Computed values

Within r2SCAN+rVV10, ThSeS in Pnma is found to have a mass per unit volume of 8.03 g/cc, an energy relative to competing phases of -67 meV atom⁻¹ and an E_coh per atom of 6.29 eV atom⁻¹. Within r2SCAN, ZrTeCl2 in Pnma is found to have a mass per unit volume of 3.83 g/cc, an energy relative to competing phases of 53 meV atom⁻¹ and an E_coh per atom of 4.30 eV atom⁻¹. Within PBEsol+U+V (U and V by linear response), FeS2O6F2 in C2 is found to have an E_g (PBEsol+U+V) of 5.48 eV. Bi2O2Se in C2/m was studied in r2SCAN+D4, where its formation energy per atom equals -1.0 eV atom⁻¹. When Bi2O2Se (I4/mmm) is measured, the formation enthalpy is -437.7 kJ/mol (298 K, temperature dependence of measured decomposition pressure).